Calculated properties

Ag4Br3Cl (space group Pm-3m) by PET-OMAD-S (machine-learned potential) -> formation energy -0.4 eV/atom
CdBaPF (space group P4/nmm) by TPSS (remark: doubtful: it includes the strain energy of another functional's geometry) -> formation energy -1.8 eV/atom
BeHg3Zn2S6 (space group Cm) by AM05 (remark: doubtful: it includes the strain energy of another functional's geometry) -> formation energy -0.4 eV/atom
Cd2SeTe (space group P4/mmm) by GGA-PBEsol -> formation energy -0.3 eV/atom
Nb3AsP2 (space group Fdd2) by GGA-PBEsol -> formation energy -1.0 eV/atom
Ce2TiAlO6 (space group P4/mmm) by GGA-PBEsol -> formation energy -3.2 eV/atom
PtRu3 (space group Immm) by TPSS (remark: doubtful: it includes the strain energy of another functional's geometry) -> formation energy 0.4 eV/atom
Cr3Si-type PtMo3 by PET-OMat-S (machine-learned potential) -> formation energy -0.1 eV/atom
BiIn7Au4 (space group Amm2) by GGA-PBE -> formation energy -0.2 eV/atom
CdFe2O4 (space group I41/amd) by GGA-PBE (remark: doubtful: it includes the strain energy of another functional's geometry) -> formation energy -1.2 eV/atom [expt.: CdFe2O4 (Fd-3m): formation enthalpy = -1069.8 kJ/mol]
MoTaS3Se (space group P3m1) by MACE-MPA-0 (machine-learned potential) (remark: doubtful: it includes the strain energy of another functional's geometry) -> formation energy -0.9 eV/atom
tetragonal perovskite TaNaO3 by r²SCAN (remark: doubtful: it includes the strain energy of another functional's geometry) -> formation energy -2.9 eV/atom [expt.: TaNaO3 (orthorhombic perovskite, Pnma): formation enthalpy = -2.856 eV/atom (powder, 298 K, oxide melt solution calorimetry with thermochemical cycle)]
PbZnSe2 (space group P-6m2) by r2SCAN+rVV10 (remark: doubtful: it includes the strain energy of another functional's geometry) -> formation energy -0.5 eV/atom
wurtzite BP (space group P63mc) by GGA-PBE -> formation energy -0.5 eV/atom [expt.: BP (cubic, F-43m): formation enthalpy = -27.6 kcal/mol (298 K)]
ScYAlN3 (space group P3m1) by GGA-PBE -> formation energy -1.4 eV/atom
Sn2Cu3Ni3 (space group R3m) by PET-OMat-S (machine-learned potential) -> formation energy -0.1 eV/atom
In4SeS3 (space group P3m1) by PET-OMat-S+D3(BJ) (machine-learned potential) -> formation energy -0.6 eV/atom
B4N3P (space group Imm2) by PBE+D3(BJ) -> formation energy -0.5 eV/atom
Ti2YSi2 (space group P-3m1) by GGA-PBE (remark: doubtful: it includes the strain energy of another functional's geometry) -> formation energy -0.4 eV/atom
NbBiSr2O6 (space group I4/m) by GGA-PBE -> formation energy -2.4 eV/atom
MoTi2Hf3N6 (space group Pm) by LDA (remark: doubtful: it includes the strain energy of another functional's geometry) -> formation energy -1.9 eV/atom
InFeO2 (space group Fddd) by PBE+U -> formation energy -1.3 eV/atom
Zn5S3Se2 (space group Cm) by GGA-PBEsol -> formation energy -0.7 eV/atom
TiZn (space group R-3m) by PW91 -> formation energy 0.0 eV/atom
WMoO4 (space group P-6m2) by LDA -> formation energy -2.3 eV/atom
Pd6GeSi2 (space group P-6) by MS2 (remark: doubtful: it includes the strain energy of another functional's geometry) -> formation energy -0.6 eV/atom
BN (space group P6_3/mmc) by LDA -> formation energy -1.8 eV/atom [expt.: formation enthalpy = -254.4 kJ/mol (hexagonal, 298 K)]
MgSc2Si2 (space group P4mm) by WC (remark: doubtful: it includes the strain energy of another functional's geometry) -> formation energy 0.0 eV/atom
BaCu2PCl (space group I4mm) by GGA-PBE -> formation energy -0.8 eV/atom
Sn2CaBaO6 (space group P4/mmm) by r²SCAN -> formation energy -2.4 eV/atom
AlB6N7 (space group Fmm2) by r2SCAN+rVV10 (remark: doubtful: it includes the strain energy of another functional's geometry) -> formation energy -1.3 eV/atom
Au2MnSnS4 (space group I-42m) by MACE-MPA-0 (machine-learned potential) -> formation energy -0.2 eV/atom